Calculated properties

| formula | symmetry | system | measured | functional | volume [Å³/atom] |
|---|---|---|---|---|---|
| TiMoAl6 | P4/mmm | -1% uniaxial strain along [001] | - | PBE | 15 |
| HfZrTi2Si8 | Cm | - | - | PBE | 15 |
| BiNa2SbSc | P4/nmm | +1.6% (001) biaxial strain | - | PBEsol | 31 |
| Hf3Se8Zr | C2/m | +1% (100) biaxial strain | - | r2SCAN+D3(BJ) | 26 |
| MgCdTe2 | I-42d | - | - | r2SCAN+rVV10 | 34 |
| O6Pb2SnTi | P4mm | space group Cm before optimization | - | LDA+U | 13 |
| AlC3W4 | P63/mmc | - | - | MACE-MPA-0 (machine-learned potential) | 12 |
| In5AlP6 | Cm | +3% uniaxial strain along [001] | - | SevenNet-0 (machine-learned potential) | 26 |
| Cr2Mn4VW | R-3m | +0.75% (0001) biaxial strain | - | PBEsol | 12 |
| Ga2NbTi | Pmmm | -2.25% (001) biaxial strain | - | LDA | 15 |
| Heusler Ni2MnGe | Fm-3m | at 3 GPa | - | rev-vdW-DF2 | 12 |
| CrMoN2 | P-3m1 | +1% (0001) biaxial strain | - | PBEsol | 9 |
| β-tridymite O2Si | P63/mmc | - | volume 15.23 Å³/atom (diffraction) | PBEsol | 17 |
| Nb2O5 | Cmmm | - | Nb2O5 (C2/c): volume 11.91 Å³/atom (diffraction) | PBE | 14 |
| Cd5HgS3Te3 | P3m1 | +1% biaxial strain in the (11-20) plane | - | PBE | 31 |
| CoPdCu | P-3m1 | -1.5% biaxial strain in the (0001) plane | - | EAM (force field) | 13 |
| Al2BiLaO6 | P42/mcm | under an applied pressure of 16 GPa | - | PET-OMAD-S (machine-learned potential) | 10 |
| Mn2O7Ta2 | Fd-3m | spin-restricted | - | PBEsol+U | 10 |
| CoNi3Si8 | Cmmm | -1.5% uniaxial strain along [001] | - | PBE | 13 |
| InNaO | P4/mmm | - | - | PBEsol | 17 |
| CdMgO4Zn2 | Pm | +2.4% [010] uniaxial strain | - | PBE | 14 |
| wurtzite InP | P63mc | -3% biaxial strain in the (11-20) plane | unstrained InP (F-43m): volume 25.27 Å³/atom (diffraction) | PBEsol | 24 |
| Co2CuNi | P4/mmm | - | - | PBEsol | 11 |
| MgO6Zn5 | R3 | -1% (0001) biaxial strain | - | rigid-ion Morse (force field) | 12 |